[HSE06] monoclinic Lu6O3N2 in C2/m, (100) in-plane biaxial strain of +0.75%: calculated band-gap energy = 0.0 eV
[PBEsol+DMFT] cubic RhPtAgAl in F-43m: largest persistent d-electron local moment in the paramagnet = 0.110 Bohr magnetons, max. d-shell μ_inst = 1.175 Bohr magnetons, effective mass enhancement = 1.116
[r²SCAN+rVV10] monoclinic C5FeO5 in C2/c, (100) in-plane biaxial strain of +1.2%: energy relative to the unstrained structure = 0.306 meV atom⁻¹, mean in-plane stress (negative in compression) = 0.256 GPa
[HSE12] InSnO3 in P-31m, -2.4% biaxial strain in the (0001) plane: energy at which optical absorption first reaches 10 per micrometre = 4.037 eV, reflectivity at 589 nm = 10.45 %, real part of the complex refractive index at 589 nm = 1.955, extinction coefficient κ (λ = 589 nm) = 0.000, real part of the complex refractive index at 193 nm = 2.047, extinction coefficient κ (λ = 193 nm) = 1.039
[rSCAN] trigonal TaMoCo in P3m1: N(E) within ~0.2 eV of EF = 0.856 states/eV per atom, mean Fermi speed = 3.520 10⁵ m/s, spin polarisation near the Fermi level = -16.80 %, largest atomic spin magnetic moment = 1.637 Bohr magnetons
[r2SCAN] Fe4Ni3Mn in Pmmm: N(E) within ~0.2 eV of EF = 0.634 states/eV per atom, spin polarisation near the Fermi level = -57.87 %, largest atomic spin magnetic moment = 3.612 Bohr magnetons
[r2SCAN] hexagonal CsAs4N3O6 in P6/mmm, under +3.6% shear between [1-100] and [11-20]: electron effective mass m* = 0.45 m_0
[GW (G₀W₀@r²SCAN)] orthorhombic Ga3Al2P4Sb in Imm2, (001) in-plane biaxial strain of +1.5%: calculated minimum direct band gap = 1.626 eV
[r2SCAN] monoclinic YSc2InN4 in Cm: incompressibility = 188 GPa
[HSE06] hexagonal CaRh3Sn2 in P6/mmm, same cell size and shape as CaRh3Ge2: calculated band-gap energy = 0.0 eV
[HSE06] tetragonal Zr6Co4AgAu in I4/mmm, under uniaxial strain of +0.5% in the [001] direction: calculated band-gap energy = 0.0 eV
[MACE-MPA-0 (machine-learned potential)] PdNi6Ge4 in P3m1: elastic stiffness coefficient c44 = 25.19 GPa, Poisson's ratio (Hill) = 0.413, polycrystalline P-wave velocity = 4.529 km/s, transverse wave speed cT in a polycrystalline solid = 1.745 km/s, Debye characteristic temperature from elastic data = 248.4 K
[TASK] tetragonal AgPbSeF in P4/nmm, (001)-plane biaxial strain: +2%, cell clamped out of plane: calculated minimum direct band gap = 2.417 eV
[rev-vdW-DF2] monoclinic Ga4TeS3 in C2/m, P1 ordered phase, 44% dissimilar pairs: energy difference ΔE with respect to the Cm ordered configuration = -12.59 meV atom⁻¹
[r²SCAN+rVV10] tetragonal Ta5Cr4Mo in P4/mmm, same cell size and shape as Ta5W4Mo: N(E) within ~0.2 eV of EF = 1.117 states/eV per atom
[vdW-DF3-opt2] Sn2SeTe, isolated sheet: valence band maximum below the vacuum level = 4.5 eV
[PBEsol] tetragonal BeZn4Te5 in I-4, same cell size and shape as BeCd4Te5: avg. NN distance rNN = 2.671 Å, average distance from the Zn site to its 4 nearest neighbors = 2.767 Å
[PBEsol] tetragonal Al5P2As3 in I-4m2: elastic stiffness coefficient c13 = 59.05 GPa, elastic stiffness coefficient c33 = 114.4 GPa, elastic stiffness coefficient c44 = 54.16 GPa, Poisson's ratio (Hill) = 0.272, Vickers hardness predicted by an empirical model = 6.318 GPa, polycrystalline P-wave velocity = 6.469 km/s
[MACE-MPA-0 (machine-learned potential)] trigonal Ti3MoRh2 in P-3m1: ΔHf = -0.6 eV per atom
[vdW-DF-cx] stannite Cu2ZnGeTe4, (110) in-plane biaxial strain of +1%: atomic volume = 28 Å^3/atom
[r2SCAN] rock-salt CdSe: mean Fermi speed = 3.139 10⁵ m/s
[MACE-MPA-0 (machine-learned potential)] BaPbHgO2Cl2 in Cm: ΔHf = -1.7 eV per atom
[rMS-RPBEl] CuAu-ordered CuInS2, under uniaxial strain of +1% in the [110] direction, other dimensions fixed (remark: doubtful: the gap is so narrow that the bands may be crossed or inverted): calculated minimum direct band gap = 0.109 eV; vs observed: unstrained CuInS2 (I-42d): band gap 1.5 eV (optical absorption and thermoreflectance)
[PET-OMAD-S (machine-learned potential)] trigonal Cd5MgSe4Te2 in P3m1: atomic volume = 30 Å^3/atom
[GLLB-SC] Cd4HgZnTe6 in P3m1, +3% uniaxial strain along [0001]: calculated band-gap energy = 0.6 eV
[HISS] C6H4ClN3 in P-1: calculated minimum direct band gap = 3.982 eV
[PBEsol] orthorhombic Sc5In3 in Cmmm: incompressibility = 70 GPa
[HSE06] orthorhombic Sb4N6O in Pnnm: atomic volume = 21 Å^3/atom
[PBEsol] orthorhombic NbCo6Al5 in Cmmm: magnetic moment = 0.2 μB per atom
[SevenNet-0 (machine-learned potential)] Tl2PdF3Cl in Amm2: lowest zone-center optical phonon frequency (negative if imaginary) = 16.18 1/cm
[EAM (force field)] tetragonal TaTi5Co2 in P-4m2 (remark: doubtful: the cell is unstable against strain in DFT): incompressibility = 120 GPa
[PBEsol] LiAgCuTaTe4 in P222: atomic volume = 30 Å^3/atom